Q: What does r2SCAN give for orthorhombic La1 S3 Sc1 (No. 62)?
A: The ΔE_rxn for S(s) loss is 2.69 eV per S atom and the first-step mass loss due to S release is 3.4 %.

Q: What does HSE06 give for rhombohedral Lu1 Na1 O2 (No. 160)?
A: The E_form is -2.9 eV/atom.

Q: What does r²SCAN+rVV10 give for trigonal Ag2 P1 S3 (No. 149)?
A: The D_calc is 4.41 g/cm^3 and the cohesion energy is 3.38 eV/atom.

Q: What does r2SCAN give for rhombohedral B2 Ca2 Mg1 Ni7 (No. 160)?
A: The E_form is -0.3 eV/atom.

Q: What does r2SCAN give for Y2HgO2Cl4 (P21)?
A: The volume per atom is 23 Å^3/atom.

Task: estimate the HSE06 result for Mg3SbN (P63/mmc).
Answer: computed bandgap 0.5 eV
In the lab, Mg3SbN (Pm-3m) shows a smallest direct gap of 1.3 eV (film, 295 K, optical absorption onset).

Task: estimate the r²SCAN+U+rVV10 result for tetragonal Cl4 Cs1 Mn1 (No. 127).
Answer: magnetic moment per atom 0.0 μ_B/atom

Task: estimate the HSE06 result for orthorhombic I1 O2 Pb1 Sb1 (No. 63).
Answer: computed bandgap 2.5 eV
Measurements on I1 O2 Pb1 Sb1 (alloy, I4/mmm) find a band gap of 2.48 eV (UV/Vis diffuse reflectance).

Task: estimate the r2SCAN result for Li2NiCu2Zn (C2/m).
Answer: shear modulus 43 GPa and elastic modulus (E) 111 GPa

Q: What does r2SCAN give for LiMn6Ge6 (P6/mmm)?
A: The D_calc is 6.93 g/cm^3, the energy above the lowest-energy combination of other phases is 31 meV per atom, the cohesion energy is 3.56 eV/atom and the total DOS at the Fermi energy is 0.26 per eV per atom.

Q: What does r²SCAN+rVV10 give for tetragonal As1 Cs1 Fe1 Sb1 (No. 139)?
A: The maximum local magnetic moment is 2.94 μB, the μ_0M_s is 0.00 T, the magnitude of the spin polarisation of the Fermi-level density of states is 0.0 % and the lowest energy among non-FM spin configurations, referenced to FM is -361 meV per magnetic atom.

Q: What does r2SCAN give for hexagonal Hg1 Pb1 Sr1 (No. 186)?
A: The E_form is -0.6 eV/atom.

Task: estimate the r2SCAN result for CaCo2Ni2B4 (P42mc) (no spin).
Answer: D_calc 6.12 g/cm^3, cohesion energy 5.37 eV/atom and total DOS at the Fermi energy 0.459 per eV per atom

Q: What does r2SCAN give for tetragonal Gd2 Ge2 Sn1 (No. 127)?
A: The volume per atom is 24 Å^3/atom.

Task: estimate the r2SCAN result for Mn2AlB2 MAB phase (No. 65) (NSP calculation).
Answer: E_form -0.3 eV/atom

Q: What does r2SCAN give for tetragonal Al4 Pt1 Rh3 (No. 139)?
A: The magnetic moment per atom is 0.0 μ_B/atom.